Simulation summary

triclinic BaPd(IO₃)₄ (P1) by BLYP => volume 19.7 Å³/atom [observed: volume 16.60 Å³/atom (293 K, diffraction)]
monoclinic LiCrGe₂O₆ (P2₁/c) by MS2 => volume 10.8 Å³/atom [observed: volume 10.79 Å³/atom (295 K, diffraction)]
M-type hexaferrite BaFe₁₂O₁₉ by r²SCAN => volume 10.8 Å³/atom [observed: volume 10.75 Å³/atom (diffraction)]
TiB (Pnma) by PBE => volume 10.7 Å³/atom [observed: volume 10.67 Å³/atom (diffraction)]
stibnite-type Bi₂S₃ by PBEsol => volume 24.3 Å³/atom [observed: volume 25.35 Å³/atom (diffraction)]
C15 TaV2 (Fd-3m) by HSEsol => volume 14.4 Å³/atom [observed: volume 15.29 Å³/atom (diffraction)]
orthorhombic PrLuSe₃ (Cmcm) by PBEsol => volume 25.4 Å³/atom [observed: volume 25.67 Å³/atom (193 K, diffraction)]
rock-salt CaS by HSEsol => volume 22.5 Å³/atom [observed: volume 23.03 Å³/atom (diffraction)]
huntite-type GdFe₃(BO₃)₄ by PBE => volume 10.3 Å³/atom [observed: volume 9.87 Å³/atom (297 K, diffraction)]
L12 ScPt3 (Pm-3m) by MS2 => volume 15.4 Å³/atom [observed: volume 15.50 Å³/atom (diffraction)]
Na5Al3F14 (P4/mnc) by rev-vdW-DF2 => volume 11.8 Å³/atom [observed: volume 11.63 Å³/atom (diffraction)]
monoclinic KSb (P2₁/c) by BEEF-vdW => volume 40.7 Å³/atom [observed: volume 37.95 Å³/atom (diffraction)]
monoclinic WAl₄ (Cm) by MS2 => volume 15.8 Å³/atom
Re2C (P63/mmc) by HSE06 => volume 11.3 Å³/atom
CdCl2-type NiCl2 (R-3m) by r²SCAN-L => volume 20.9 Å³/atom [observed: volume 20.31 Å³/atom (diffraction)]
cubic BaZrO₃ by PBE => volume 15.1 Å³/atom [observed: volume 14.73 Å³/atom (diffraction)]
Ti₂GeC MAX phase by revPBE => volume 13.7 Å³/atom
monoclinic KInSe₂ (C2/c) by vdW-DF2 (remark: it relaxed far from the starting structure) => volume 34.8 Å³/atom [observed: volume 31.17 Å³/atom (diffraction)]
H3PO4 (P21/c) by MACE-MPA-0 (a learned potential that was trained on PBE), at its own relaxed structure and not DFT's => volume 11.3 Å³/atom [observed: volume 9.80 Å³/atom (293 K, diffraction)]
Mg10Si3O14(OH)4 (Pnn2) by r²SCAN => volume 8.9 Å³/atom [observed: volume 8.94 Å³/atom (diffraction)]
α-ZrW₂O₈ by r²SCAN+D4 => volume 17.6 Å³/atom [observed: volume 17.44 Å³/atom (diffraction)]
cubic perovskite KMnF3 (Pm-3m) by rev-vdW-DF2 => volume 14.7 Å³/atom [observed: volume 14.65 Å³/atom (293 K, diffraction)]
tetragonal Na₂ZnGe₂Se₆ (I4/mcm) by r²SCAN => volume 26.6 Å³/atom [observed: volume 25.62 Å³/atom (293 K, diffraction)]
orthorhombic Al₂W₃O₁₂ by SCAN => volume 15.2 Å³/atom
layered LiVO₂ (R3̄m) by HSE06 => volume 8.9 Å³/atom
orthorhombic BaSn₂S₅ (Pccn) by LAK => volume 26.9 Å³/atom [observed: volume 25.21 Å³/atom (293 K, diffraction)]
diamond-cubic Ge by BEEF-vdW => volume 24.4 Å³/atom [observed: volume 22.64 Å³/atom (298 K, diffraction)]
orthorhombic SmScO₃ (Pnma) by PBEsol => volume 12.5 Å³/atom [observed: volume 12.70 Å³/atom (diffraction)]
SbF3 (Ama2) by B3LYP => volume 18.5 Å³/atom [observed: volume 16.76 Å³/atom (diffraction)]
NaCl-type ThS by r²SCANh => volume 23.3 Å³/atom [observed: volume 22.80 Å³/atom (diffraction)]
La4Ni3O10 (Cmce) by PBE+D3 => volume 12.1 Å³/atom [observed: volume 12.16 Å³/atom (diffraction)]
D022 NbAl₃ by PBE+D3 => volume 15.4 Å³/atom